Compound; Symmetry; Functional; Volume [Å³ per atom]; measured
La₂Pt₃Ge; Pmm2; r2SCAN; 22.7; -
CsY(SeO₃)₂; Pa3̄; r2SCAN; 17.4; volume = 17.10 Å³/atom (298 K, diffraction)
Sc₂IrGa₈; P4/mmm; r²SCAN+rVV10; 16.8; -
Cd₃BeTe₄; P4̄3m; r²SCAN0; 31.2; -
Ni₄Sb₃Te₅; R3; r2SCAN; 21.4; -
LiCaCl₃; Cmc2₁; HSE06+D3; 23.9; -
CdSO₄; Cmcm; HSE06; 13.4; CdSO4 (Pmn21): volume = 12.12 Å³/atom (diffraction)
TmBi₂O₄Cl; P4/mmm; r²SCAN+rVV10; 16.1; volume = 16.29 Å³/atom (diffraction)
Hf₃NbC₂N₂; R3̄m; r2SCAN; 11.7; -
Sr₃CuFe₂O₈; Pmm2; r²SCAN+U; 12.2; -
Mg4Mo2O9; C2/c; HSE06; 10.6; -
CuGeF₆; P1̄; r2SCAN; 11.7; -
ordered Ga₀.₂₅Al₀.₇₅As; P4̄3m; r2SCAN; 22.8; -
Sc₄Ni₂In₅; P2/m; r2SCAN; 20.3; -
TlMn₂S₄; P2/m; r2SCAN; 22.7; -
GdBiO3; R-3; r2SCAN; 15.9; -
K2Cd(CO3)2; R-3m; optB86b-vdW; 13.3; -
VO₂(M1); -; r²SCAN+U; 9.9; volume = 9.79 Å³/atom (diffraction)
CoBe₈; I4/mmm; r2SCAN; 8.1; -
ZrMoN; P6̄2m; r2SCAN; 13.0; -
MgIn₂Bi; P4/mmm; r²SCAN+rVV10; 26.2; -
La₂Cu₂O₅; Pbam; r²SCAN+U; 12.5; volume = 12.44 Å³/atom (10 K, diffraction)
rhombohedral FeF3; R-3c; r²SCAN+rVV10; 12.1; volume = 12.98 Å³/atom (diffraction)
ZrO2; P42/nmc; r²SCAN+rVV10; 11.2; volume = 11.16 Å³/atom (diffraction)
B2 TiRu; -; r2SCAN; 14.4; volume = 14.47 Å³/atom (diffraction)
thortveitite-type Mg₂P₂O₇; -; r2SCAN; 10.6; volume = 10.69 Å³/atom (diffraction)
Ga₃PSe₃; Pmn2₁; r²SCAN+rVV10; 23.3; -
Ba2InO3Cl; P4/nmm; r²SCAN+rVV10; 19.0; -
Ta₄CoAs; P4/mcc; r²SCAN+rVV10; 16.0; -
La₂ZnO₄; Cmce; HSEsol; 13.6; -
Ag6ScF12; R-3; r2SCAN; 14.7; -
TaNb2WS8; Imm2; rev-vdW-DF2; 18.7; -